Sn2S3Se (C2/m, monoclinic), under biaxial strain of -1% in the (001) plane / HSE06+D3(BJ) / calculated band gap 1.41 eV
BaGaBO4 (Pnma, orthorhombic) / PBEsol / atomic volume 12.3 A^3/atom
Sr6TeS4Se (C2/m), at 2 GPa / PBEsol / atomic volume 27.7 A^3/atom
Ta4Mo (R-3m, rhombohedral) / PET-OMat-S (machine-learned potential) / atomic volume 17.7 A^3/atom
Na2AlGaSSe3 (P1, triclinic) / HSE06 / atomic volume 25.6 A^3/atom
Mn5Fe (Cmmm, orthorhombic) / HSE06 / atomic volume 16.5 A^3/atom
C10H8Br2Fe (P21), at 4 GPa / SCAN+rVV10 / atomic volume 9.5 A^3/atom; vs observed: C10H8Br2Fe (P21) at ambient pressure: volume = 11.53 Å³/atom (100 K, diffraction)
La2AlO2 (I4/mmm, tetragonal), keeping the La2InO2 lattice / HSE06 / calculated band gap 0.00 eV
MoMn3Pd12 (P4/mmm, tetragonal) / OFR2 / calculated band gap 0.00 eV
CsPbCO3H (P-6m2, hexagonal) / r²SCAN / lattice parameter a 5.457 Å / c lattice constant 4.869 Å / mass per unit volume 5.304 g/cc / ⟨d_NN⟩ 1.872 Å / shortest C nearest-neighbour distance 1.294 Å / d_max from C to its first coordination shell 1.294 Å
Ir3Ge (Pm-3m, cubic) / PBEsol / frequency of the lowest Γ-point optical mode (negative values denote imaginary frequencies) 56.03 1/cm
Ba2IrPtSe6 (Fm-3m, cubic), pressure: 2 GPa / LDA / calculated band gap 0.00 eV
Cd3HgSe4 (R3m, rhombohedral) / Stillinger-Weber (force field) / Hill shear modulus 27.70 GPa / Young's modulus (Voigt–Reuss–Hill average) 70.78 GPa / C11 92.95 GPa / C12 34.59 GPa / C13 31.62 GPa / C33 95.94 GPa
In3Al2P3Sb2 (Imm2, orthorhombic) / MACE-MPA-0 (machine-learned potential) / atomic volume 27.5 A^3/atom
TiNbCo4Ag2 (P-4m2, tetragonal) / TM (remark: doubtful: it includes the strain energy of another functional's geometry) / heat of formation 0.13 eV atom⁻¹
ZnRhSi2 (P4/nmm), +1.5% uniaxial strain along [010] / PBEsol / electronic DOS in a window of about ±0.2 eV centered on the Fermi energy 0.300 states/eV per atom / energy relative to the unstrained structure 1.232 meV atom⁻¹ / axial stress under uniaxial loading (tensile positive) 1.620 GPa
RbCo2Se2 (I4/mmm, tetragonal) / r²SCAN (remark: doubtful: it relaxed to a cell whose proportions differ from the given one's by over 8%) / atomic volume 21.9 A^3/atom
Ni2CoAgIn2 (Amm2, orthorhombic) / MACE-MPA-0 (machine-learned potential) / frequency of the lowest Γ-point optical mode (negative values denote imaginary frequencies) 19.57 1/cm
Ca7Sb3O2 (I4/mmm, tetragonal), keeping the Ca7Bi3O2 lattice / r²SCAN / electronic DOS in a window of about ±0.4 eV centered on the Fermi energy 0.379 states/eV per atom / Hill shear modulus 28.04 GPa / Young's modulus (Voigt–Reuss–Hill average) 69.39 GPa / C11 90.76 GPa / C12 31.31 GPa / C13 32.43 GPa
Ti2Pt2In (P4/mbm, tetragonal) / LDA (remark: doubtful) / real refractive index (589 nm) 3.374
ZrTi2V6 (C2/m, monoclinic), pressure: 5 GPa / SevenNet-l3i5 (machine-learned potential) / atomic volume 14.7 A^3/atom
BaMnBi2O8 (C2/m, monoclinic) / r²SCAN / atomic volume 15.6 A^3/atom
NaCdF3 (R3c, rhombohedral), +2% strain along [11-20], no Poisson relaxation / HSE06 / onset energy of strong light absorption (abs. coeff. 10/μm) 6.876 eV / reflectance R at λ = 589 nm 2.470 % / real refractive index (589 nm) 1.373 / Im(ñ) at 589 nm 0.000 / real refractive index (193 nm) 1.585 / Im(ñ) at 193 nm 0.042
Ca5Bi2O2 (P4/mmm), +3.6% biaxial strain in the (001) plane, other dimensions held / GW (G0W0 from HSE06) / calculated band gap 2.27 eV